Calculated properties

| Crystal | Space group | System | experiment | Theory | Remark | Result |
|---|---|---|---|---|---|---|
| Ba₂TiTaO₆ | P4/mmm | - | - | SevenNet-l3i5 (machine-learned potential) | - | shear modulus (Hill average) 88.54 GPa; Young's modulus (Hill average) 222.6 GPa; elastic constant C11 297.7 GPa; elastic constant C12 99.74 GPa; elastic constant C13 87.93 GPa; elastic constant C33 238.6 GPa |
| BiRuTi₂O₆ | R3 | - | - | SevenNet-l3i5 (machine-learned potential) | - | shear modulus (Hill average) 36.51 GPa; Young's modulus (Hill average) 101.3 GPa; elastic constant C11 209.7 GPa; elastic constant C12 145.6 GPa; elastic constant C13 123.5 GPa; elastic constant C33 170.3 GPa |
| Bi₂O₂Se | I4/mmm | - | Young's modulus 59.9 GPa | MACE-MPA-0 (machine-learned potential) | - | shear modulus (Hill average) 18.13 GPa; Young's modulus (Hill average) 50.89 GPa; elastic constant C11 149.2 GPa; elastic constant C12 79.08 GPa; elastic constant C13 53.98 GPa; elastic constant C33 129.5 GPa |
| Cs₂PbF₆ | Fm3̄m | - | - | PBE+D3 | - | shear modulus (Hill average) 5.69 GPa; Young's modulus (Hill average) 15.34 GPa; elastic constant C11 23.97 GPa; elastic constant C12 13.20 GPa; elastic constant C44 5.91 GPa |
| W | Fm-3m | - | W (Im-3m): shear modulus 160.6 GPa (293 K), Poisson's ratio 0.27 (polycrystal, 298 K); W (phase not stated): Young's modulus 416 GPa (89 K) | GFN1-xTB (tight binding) | doubtful: the cell is unstable against strain in DFT | shear modulus (Hill average) 25.99 GPa; Young's modulus (Hill average) 75.69 GPa; elastic constant C11 289.4 GPa; elastic constant C12 285.6 GPa; elastic constant C44 77.61 GPa; Poisson's ratio (Hill average) 0.456 |
| HfMoN₂ | P6̄m2 | - | - | PET-OMAD-S (machine-learned potential) | - | shear modulus (Hill average) 123.0 GPa; Young's modulus (Hill average) 322.4 GPa; elastic constant C11 435.6 GPa; elastic constant C12 195.3 GPa; elastic constant C13 211.1 GPa; elastic constant C33 456.2 GPa |
| La₃Au₄ | R3̄ | - | - | SevenNet-0 (machine-learned potential) | - | shear modulus (Hill average) 15.00 GPa; Young's modulus (Hill average) 41.88 GPa; elastic constant C11 89.26 GPa; elastic constant C12 60.04 GPa; elastic constant C13 56.37 GPa; elastic constant C33 80.13 GPa |
| In₃GaPSb₃ | Pmm2 | at the lattice parameters of In₃GaAsSb₃ | - | PET-OMAD-S (machine-learned potential) | - | shear modulus (Hill average) 22.35 GPa; Young's modulus (Hill average) 56.94 GPa |
| TiTaNb₂Co₄ | Amm2 | - | - | PET-OMat-S (machine-learned potential) | - | shear modulus (Hill average) 52.30 GPa; Young's modulus (Hill average) 143.7 GPa; Poisson's ratio (Hill average) 0.373; longitudinal speed of sound in a polycrystal 5.180 km/s; transverse speed of sound in a polycrystal 2.328 km/s; elastic Debye temperature 324.4 K |
| MgFe₂O₄ | Fd3̄m | - | MgFe2O4 (alloy, Fd-3m): shear modulus 80.1 GPa (ultrasonics at 300 MPa) | CHGNet 0.3.0 (machine-learned potential) | not the ground state | shear modulus (Hill average) 42.63 GPa; Young's modulus (Hill average) 113.2 GPa; elastic constant C11 148.1 GPa; elastic constant C12 90.12 GPa; elastic constant C44 55.22 GPa; Poisson's ratio (Hill average) 0.328 |
| TaNb₂Ru₉ | Cmmm | - | - | PET-OMat-S (machine-learned potential) | - | shear modulus (Hill average) 115.5 GPa; Young's modulus (Hill average) 300.6 GPa; Poisson's ratio (Hill average) 0.302; longitudinal speed of sound in a polycrystal 5.840 km/s; transverse speed of sound in a polycrystal 3.113 km/s; elastic Debye temperature 421.5 K |
| K2CdZnSb2 | P-6m2 | - | - | GGA-PBEsol | doubtful: the k-mesh, or the interpolation on it, may be too coarse | shear modulus (Hill average) 13.40 GPa; Young's modulus (Hill average) 34.05 GPa; elastic constant C11 68.16 GPa; elastic constant C12 39.56 GPa; Poisson's ratio (Hill average) 0.271; longitudinal speed of sound in a polycrystal 3.156 km/s |
| InLiO | P4/mmm | - | - | MACE-MPA-0 (machine-learned potential) | - | shear modulus (Hill average) 31.23 GPa; Young's modulus (Hill average) 81.81 GPa; highest zone-centre vibration of the computed cell 362.2 cm⁻¹; Poisson's ratio (Hill average) 0.310; longitudinal speed of sound in a polycrystal 4.494 km/s; transverse speed of sound in a polycrystal 2.359 km/s |
| beta-Cu₂HgI₄ | - | - | - | GGA-PBEsol | - | shear modulus (Hill average) 9.64 GPa; Young's modulus (Hill average) 25.11 GPa; elastic constant C11 32.01 GPa; elastic constant C12 21.42 GPa; elastic constant C13 15.56 GPa |
| Sc₂GaAlO₆ | R3 | - | - | GGA-PBEsol | - | shear modulus (Hill average) 87.46 GPa; Young's modulus (Hill average) 227.3 GPa; elastic constant C11 353.0 GPa; elastic constant C12 176.1 GPa; elastic constant C13 109.3 GPa |
| PtNiGeSi | Pm | - | - | SevenNet-0 (machine-learned potential) | - | shear modulus (Hill average) 29.28 GPa; Young's modulus (Hill average) 82.08 GPa |
| Al₇P₄As₃ | Cm | - | - | GFN1-xTB (tight binding) | - | shear modulus (Hill average) 34.13 GPa; Young's modulus (Hill average) 87.92 GPa |
| In₄As₃P | P4̄3m | - | - | GFN1-xTB (tight binding) | - | shear modulus (Hill average) 14.99 GPa; Young's modulus (Hill average) 41.30 GPa; elastic constant C11 70.21 GPa; elastic constant C12 49.53 GPa; elastic constant C44 19.22 GPa; Poisson's ratio (Hill average) 0.378 |
| YSc₂AlN₄ | P4/mmm | - | - | MACE-MPA-0 (machine-learned potential) | - | shear modulus (Hill average) 122.7 GPa; Young's modulus (Hill average) 300.4 GPa; elastic constant C11 332.5 GPa; elastic constant C12 59.63 GPa; elastic constant C13 119.1 GPa; elastic constant C33 394.1 GPa |
| RbKDy2S4 | C2/m | - | - | PET-OMat-S (machine-learned potential) | - | shear modulus (Hill average) 27.14 GPa; Young's modulus (Hill average) 67.27 GPa |
| LaTe | P63mc | - | - | PET-MAD-S 1.6 (machine-learned potential) | - | shear modulus (Hill average) 7.37 GPa; Young's modulus (Hill average) 20.78 GPa; energy relative to the rocksalt structure 584.4 meV/atom; Poisson's ratio (Hill average) 0.409; longitudinal speed of sound in a polycrystal 3.148 km/s; transverse speed of sound in a polycrystal 1.236 km/s |
| Al₂PAs | R3m | - | - | PET-OMat-S (machine-learned potential) | - | shear modulus (Hill average) 42.86 GPa; Young's modulus (Hill average) 107.8 GPa; elastic constant C11 138.7 GPa; elastic constant C12 45.43 GPa; elastic constant C13 36.92 GPa; elastic constant C33 149.8 GPa |
| zinc blende CdTe | - | - | shear modulus 14.2 GPa, Young's modulus 36.5 GPa (polycrystal, 298 K, hot-pressed Irtran), C11 53.3 GPa (single crystal, 293 K, ultrasonic), C12 36.1 GPa, C44 20.4 GPa (cubic) | Stillinger-Weber (force field) | - | shear modulus (Hill average) 19.92 GPa; Young's modulus (Hill average) 51.71 GPa; elastic constant C11 63.38 GPa; elastic constant C12 32.25 GPa; elastic constant C44 23.50 GPa |
| GaAlAsSb | P3m1 | - | - | SevenNet-0 (machine-learned potential) | - | shear modulus (Hill average) 21.20 GPa; Young's modulus (Hill average) 55.88 GPa; elastic constant C11 75.77 GPa; elastic constant C12 38.42 GPa; elastic constant C13 33.47 GPa; elastic constant C33 99.64 GPa |
| SbTe | P3̄m1 | - | - | LDA | - | shear modulus (Hill average) 29.07 GPa; Young's modulus (Hill average) 71.83 GPa; elastic constant C11 89.58 GPa; elastic constant C12 23.70 GPa; elastic constant C13 31.42 GPa; elastic constant C33 59.52 GPa |
| CdCuAl4O8 | F-43m | - | - | SevenNet-l3i5 (machine-learned potential) | - | shear modulus (Hill average) 56.21 GPa; Young's modulus (Hill average) 152.4 GPa; elastic constant C11 218.1 GPa; elastic constant C12 155.7 GPa; elastic constant C44 83.27 GPa |
| 2H-Ge | - | - | Ge (Fd-3m): shear modulus 53 GPa, Young's modulus 138 GPa | PET-MAD-S 1.6 (machine-learned potential) | - | shear modulus (Hill average) 38.02 GPa; Young's modulus (Hill average) 94.06 GPa; elastic constant C11 114.7 GPa; elastic constant C12 38.54 GPa; elastic constant C13 22.81 GPa; elastic constant C33 139.2 GPa |
| In₄P₃Sb | P3m1 | at the lattice parameters of In₄As₃Sb | - | PET-OMat-S (machine-learned potential) | - | shear modulus (Hill average) 22.82 GPa; Young's modulus (Hill average) 55.17 GPa; elastic constant C11 59.32 GPa; elastic constant C12 15.88 GPa; elastic constant C13 15.22 GPa; elastic constant C33 74.33 GPa |
| cubic SrMnO₃ | - | - | - | PET-OMat-S (machine-learned potential) | - | shear modulus (Hill average) 88.36 GPa; Young's modulus (Hill average) 213.6 GPa; Poisson's ratio (Hill average) 0.209; longitudinal speed of sound in a polycrystal 6.652 km/s; transverse speed of sound in a polycrystal 4.035 km/s; elastic Debye temperature 585.4 K |
| LaNbSi₂ | Pmn2₁ | - | - | PET-MAD-S 1.6 (machine-learned potential) | - | shear modulus (Hill average) 65.49 GPa; Young's modulus (Hill average) 162.1 GPa |
| SnSiGe2 | P-4m2 | - | - | GGA-PBE | - | shear modulus (Hill average) 39.01 GPa; Young's modulus (Hill average) 94.91 GPa; elastic constant C11 111.5 GPa; elastic constant C12 20.95 GPa; elastic constant C13 35.37 GPa; elastic constant C33 95.76 GPa |
| Ga3Al2InN3P3 | P31m | - | - | PET-MAD-S 1.6 (machine-learned potential) | - | shear modulus (Hill average) 63.13 GPa; Young's modulus (Hill average) 160.3 GPa; elastic constant C11 202.5 GPa; elastic constant C12 69.84 GPa; elastic constant C13 63.89 GPa; elastic constant C33 244.9 GPa |